crystal; symmetry; case; theory; computed VBM–CBM gap [eV]; experiment
zinc-blende ZnSe; F-43m; -; revPBE+D3; 1.70; band gap 2.8 eV (cubic)
3C-SiC; F-43m, No. 216; -; PBE0@PBE; 2.89; band gap 2.2 eV (3C, 298 K)
Li4H3Cl; Pm-3m, No. 221; -; PBE+D3(BJ); 4.18; -
CrB-type NbB; Cmcm, No. 63; -; DFT-PBE; 0.00; band gap 0 eV (B_f, a metal, no gap)
D022 TiAl3; I4/mmm, No. 139; (001)-plane biaxial strain: +0.75%; DFT-PBEsol; 0.00; unstrained TiAl3 (phase not stated): band gap 0 eV (metallic, no gap)
CrB-type NiB; -; (100)-plane biaxial strain: -2.4%; AM05; 0.00; unstrained NiB (Cmcm): band gap 0 eV (metallic, no gap)
Al3NP2; P3m1, No. 156; -; DFT-HSE06; 0.93; -
LiNi2Sn; Fm-3m, No. 225; -; vdW-DF-cx; 0.00; -
CaAlSiH; P3m1, No. 156; -3% biaxial strain parallel to (0001), zero out-of-plane strain; HSE06@PBE; 0.82; -
Al2PSb; R-3m; -; DFT-PBEsol; 0.00; -
B1 BaSe; -; +1% biaxial strain parallel to (001), zero out-of-plane strain; GW (G0W0 from PBE); 3.04; unstrained BaSe (NaCl type, Fm-3m): band gap 3.42 eV (single crystal, 2 K, indirect, X conduction band to Γ valence band)
tetragonal LiBO2; -; (001)-plane biaxial strain: +1.5%; mBJ; 10.34; unstrained LiBO2 (P21/c): optical gap 7.56 eV (vacuum-UV transmission cutoff)